Lu5Ge3 (P63/mcm) was studied in BEEF-vdW, where its lattice constant a equals 8.316 Å and its lattice constant c equals 6.230 Å. Measurements on it find a = 8.24, c = 6.17 Å (hexagonal).
Within r2SCAN, Tl-2212 (Cu2CaBa2Tl2O8) is found to have a lattice constant a of 3.846 Å and a lattice constant c of 29.985 Å. As measured, Cu2CaBa2Tl2O8 (I4/mmm) has a = 3.85, c = 29.4 Å (tetragonal, 2212).
Within revTPSS, triclinic Fe2B2O5 (No. 2) is found to have a lattice constant a of 3.215 Å, a lattice constant b of 6.163 Å, a lattice constant c of 9.394 Å, a cell angle α of 104.46 degrees, a cell angle β of 90.36 degrees and a cell angle γ of 91.46 degrees. Experiment gives Fe2B2O5 (P-1) a = 3.239, b = 6.168, c = 9.387 Å (single crystal, single-crystal X-ray diffraction, on the paper's own axes).
NaMnF3 (Pnma) was studied in r2SCAN+U, where its isotropic shear modulus equals 28.7 GPa, its isotropic Young's modulus equals 75.3 GPa, its isotropic Poisson's ratio equals 0.312, its elastic constant C11 equals 126 GPa, its elastic constant C12 equals 43.7 GPa and its elastic constant C13 equals 55.1 GPa.
rhombohedral Ca2N (No. 166) was studied in LAK, where its energy of formation equals -0.8 eV per atom.
spinel Cr2HgS4 was studied in RPBE, where its volume equals 20 Å³ per atom.
Within SCAN, Be4Si2O7(OH)2 (Cmc21) is found to have a theoretical band gap of 6.6 eV.
cubic VO was studied in LDA, where its spin moment of V equals 1.23 μB.
Within TASK, A-type Ce2O3 (geometry: r2SCAN+U) is found to have a theoretical least direct gap of 0.56 eV. As measured, it has a band gap of 2.4 eV (optical measurement).
chernovite (YAsO4) was studied in r2SCAN, where its volume equals 13 Å³ per atom. As measured, it has a volume of 12.40 Å³/atom (diffraction).
A15 Cr3Ga (Pm-3n) was studied in optB86b-vdW, where its lattice constant a equals 4.560 Å. As measured, it has a = 4.64 Å (Cr3Si type).
cubic EuF2 was studied in vdW-DF3-opt2 (remark: the same as without the splitting, since it is a metal in vdW-DF3-opt2), where its highest phonon at Γ with LO-TO splitting equals 281 cm⁻¹. Experiment gives it a zone-centre LO phonon of 347 cm⁻¹ (fluorite, 298 K).
Within rev-vdW-DF2, hexagonal Bi3TeO9B (No. 173) is found to have an energy of formation of -1.6 eV per atom.
Within r2SCAN, pyrite FeS2 (Pa-3) is found to have a cohesive energy of 4.03 eV per atom. In the lab, it shows a cohesive energy of 1152.1 kJ/mol (standard enthalpy of atomisation at 298 K).
C15 Ir2La was studied in revPBE, where its energy of formation equals -0.7 eV per atom.
orthorhombic NiLuC2 (No. 38) was studied in OFR2, where its energy of formation equals -0.4 eV per atom.